TiZr<sub>2</sub>Zn<sub>3</sub> in #123 by HISS => D(E) averaged from about 0.2 eV below to about 0.2 eV above E<sub>F</sub> 0.232 states/eV per atom
Ti<sub>4</sub>GaGe in #187, in the unit cell of Ti<sub>4</sub>GaSn by LDA => D(E) averaged from about 0.2 eV below to about 0.2 eV above E<sub>F</sub> 1.087 states/eV per atom
YAuAg in #63 by r²SCAN => D(E) averaged from about 0.2 eV below to about 0.2 eV above E<sub>F</sub> 0.559 states/eV per atom, direction-averaged Drude plasma frequency 4.498 eV, orientationally averaged ρλ figure of merit 14.85 10⁻¹⁶ Ω m²
PdAg<sub>8</sub> in #139 by WC => D(E) averaged from about 0.2 eV below to about 0.2 eV above E<sub>F</sub> 0.259 states/eV per atom
TiTaGe in #139 by vdW-DF-C09 => D(E) averaged from about 0.2 eV below to about 0.2 eV above E<sub>F</sub> 0.566 states/eV per atom
CuCo<sub>2</sub>Al<sub>3</sub> in #123, in the unit cell of AgCo<sub>2</sub>Al<sub>3</sub> by MS2 => D(E) averaged from about 0.2 eV below to about 0.2 eV above E<sub>F</sub> 0.387 states/eV per atom
Pt<sub>5</sub>InGe in #123 by HSE06 => D(E) averaged from about 0.2 eV below to about 0.2 eV above E<sub>F</sub> 0.340 states/eV per atom
trigonal Zn2Au2LuMg in #164, with the lattice vectors of MgLaAu2Zn2 by LDA => D(E) averaged from about 0.2 eV below to about 0.2 eV above E<sub>F</sub> 0.425 states/eV per atom
gamma′-Ni<sub>3</sub>Al in #221, +0.8% (001) biaxial strain by MS0 => D(E) averaged from about 0.2 eV below to about 0.2 eV above E<sub>F</sub> 0.378 states/eV per atom, mean magnitude of the group velocity on the Fermi surface 3.563 10⁵ m/s, spin polarization near the Fermi level -48.86 %, largest on-site spin moment 0.395 Bohr magnetons, strain energy 1.249 meV atom⁻¹, average of the two in-plane principal stresses (tension taken as positive) 2.576 GPa; vs measured: unstrained Ni3Al (cubic Cu3Au type (L1_2), Pm-3m): ordered moment 0.075 μB (for Ni, magnetisation)
Sc<sub>2</sub>P in #129, in the unit cell of Sc<sub>2</sub>As by optB86b-vdW => D(E) averaged from about 0.2 eV below to about 0.2 eV above E<sub>F</sub> 0.815 states/eV per atom
YCu<sub>2</sub>GeP in #107 by HSE12s => D(E) averaged from about 0.2 eV below to about 0.2 eV above E<sub>F</sub> 0.365 states/eV per atom
Sc<sub>3</sub>As<sub>2</sub>S in #164 by PBEsol => D(E) averaged from about 0.2 eV below to about 0.2 eV above E<sub>F</sub> 0.297 states/eV per atom, G<sub>H</sub> 63.55 GPa, VRH-averaged elastic modulus E 156.2 GPa, c<sub>11</sub> 175.1 GPa, c<sub>12</sub> 48.22 GPa, c<sub>13</sub> 64.80 GPa
Cr3Si-type Nb<sub>3</sub>Rh by r²SCAN => D(E) averaged from about 0.2 eV below to about 0.2 eV above E<sub>F</sub> 0.637 states/eV per atom, G<sub>H</sub> 94.28 GPa, VRH-averaged elastic modulus E 246.6 GPa, c<sub>11</sub> 404.2 GPa, c<sub>12</sub> 119.2 GPa, c<sub>44</sub> 71.08 GPa
HfNb<sub>3</sub>CN<sub>3</sub> in #221 by r²SCAN => D(E) averaged from about 0.2 eV below to about 0.2 eV above E<sub>F</sub> 0.460 states/eV per atom, G<sub>H</sub> 164.4 GPa, VRH-averaged elastic modulus E 419.8 GPa, c<sub>11</sub> 629.4 GPa, c<sub>12</sub> 154.4 GPa, c<sub>44</sub> 128.1 GPa
Ta4AlW5 in P4/mmm, -0.5% biaxial strain in the (001) plane by PBEsol => D(E) averaged from about 0.2 eV below to about 0.2 eV above E<sub>F</sub> 0.728 states/eV per atom, strain energy 1.076 meV atom⁻¹, average of the two in-plane principal stresses (tension taken as positive) -1.876 GPa
CaRh<sub>3</sub>Ga<sub>2</sub> in #191 by r²SCAN (remark: doubtful) => D(E) averaged from about 0.2 eV below to about 0.2 eV above E<sub>F</sub> 0.482 states/eV per atom
HgInAt<sub>4</sub> in #82 by r²SCAN+SOC => D(E) averaged from about 0.2 eV below to about 0.2 eV above E<sub>F</sub> 0.527 states/eV per atom
CdIr<sub>2</sub>Sn<sub>2</sub> in #164, +2% (0001) biaxial strain by OFR2 => D(E) averaged from about 0.2 eV below to about 0.2 eV above E<sub>F</sub> 0.476 states/eV per atom, strain energy 7.956 meV atom⁻¹, average of the two in-plane principal stresses (tension taken as positive) 3.596 GPa
VRu<sub>3</sub> in #221 by LDA (VWN) => D(E) averaged from about 0.2 eV below to about 0.2 eV above E<sub>F</sub> 1.171 states/eV per atom, mean magnitude of the group velocity on the Fermi surface 4.297 10⁵ m/s
PtGaSi in #216 by r²SCAN => D(E) averaged from about 0.2 eV below to about 0.2 eV above E<sub>F</sub> 0.333 states/eV per atom, mean magnitude of the group velocity on the Fermi surface 9.505 10⁵ m/s, direction-averaged Drude plasma frequency 7.281 eV, orientationally averaged ρλ figure of merit 9.807 10⁻¹⁶ Ω m²
Hf<sub>2</sub>InC MAX phase by r²SCAN+SOC => D(E) averaged from about 0.2 eV below to about 0.2 eV above E<sub>F</sub> 0.236 states/eV per atom
Zr2Mo3Ir in R-3m, +4.5% shear strain between [11-20] and [1-100] by r²SCAN => D(E) averaged from about 0.2 eV below to about 0.2 eV above E<sub>F</sub> 0.722 states/eV per atom, strain energy 7.433 meV atom⁻¹, shear component of the stress tensor 2.929 GPa
Mn<sub>3</sub>Cu in #221 by HSE06 (remark: doubtful: the run may have ended in a false, metastable or unconverged electronic or spin state) => D(E) averaged from about 0.2 eV below to about 0.2 eV above E<sub>F</sub> 0.507 states/eV per atom, spin polarization near the Fermi level -23.86 %, largest on-site spin moment 1.464 Bohr magnetons
HfInS2 in R-3m by r²SCAN => D(E) averaged from about 0.2 eV below to about 0.2 eV above E<sub>F</sub> 0.389 states/eV per atom, mean magnitude of the group velocity on the Fermi surface 6.105 10⁵ m/s, direction-averaged Drude plasma frequency 4.327 eV, unscreened plasma energy in the basal plane 5.115 eV, c-axis Drude plasma frequency 1.959 eV, orientationally averaged ρλ figure of merit 18.78 10⁻¹⁶ Ω m²
VPt5 in Cmmm by rev-vdW-DF2 => D(E) averaged from about 0.2 eV below to about 0.2 eV above E<sub>F</sub> 1.170 states/eV per atom, spin polarization near the Fermi level 21.71 %, largest on-site spin moment 0.696 Bohr magnetons
GeP in #166 by r²SCAN+D3(BJ) => D(E) averaged from about 0.2 eV below to about 0.2 eV above E<sub>F</sub> 0.035 states/eV per atom, total-energy difference E − E_P-3m1 -3.46 meV atom⁻¹
TiZr2MoN4 in P3m1, on the lattice of TiNb2MoN4 by r²SCAN => D(E) averaged from about 0.2 eV below to about 0.2 eV above E<sub>F</sub> 0.301 states/eV per atom, spin polarization near the Fermi level -7.16 %, largest on-site spin moment 0.434 Bohr magnetons
Nb<sub>3</sub>Si<sub>5</sub>As in #5, in the unit cell of Nb<sub>3</sub>Ge<sub>5</sub>As by r²SCAN+SOC => D(E) averaged from about 0.2 eV below to about 0.2 eV above E<sub>F</sub> 0.294 states/eV per atom
ZrAuZn<sub>2</sub> in #216 by PBEsol => D(E) averaged from about 0.2 eV below to about 0.2 eV above E<sub>F</sub> 0.356 states/eV per atom, mean magnitude of the group velocity on the Fermi surface 6.354 10⁵ m/s, G<sub>H</sub> 26.24 GPa, VRH-averaged elastic modulus E 73.86 GPa, c<sub>11</sub> 147.2 GPa, c<sub>12</sub> 125.3 GPa
TaMoN in #129 by HSE06 => D(E) averaged from about 0.2 eV below to about 0.2 eV above E<sub>F</sub> 0.200 states/eV per atom
Cr<sub>2</sub>Mn<sub>3</sub>Al in #123, +3% (001) biaxial strain by r²SCAN => D(E) averaged from about 0.2 eV below to about 0.2 eV above E<sub>F</sub> 0.499 states/eV per atom, strain energy 31.72 meV atom⁻¹, average of the two in-plane principal stresses (tension taken as positive) 14.49 GPa
MgYScAu2 in I-4m2 by mBEEF => D(E) averaged from about 0.2 eV below to about 0.2 eV above E<sub>F</sub> 0.820 states/eV per atom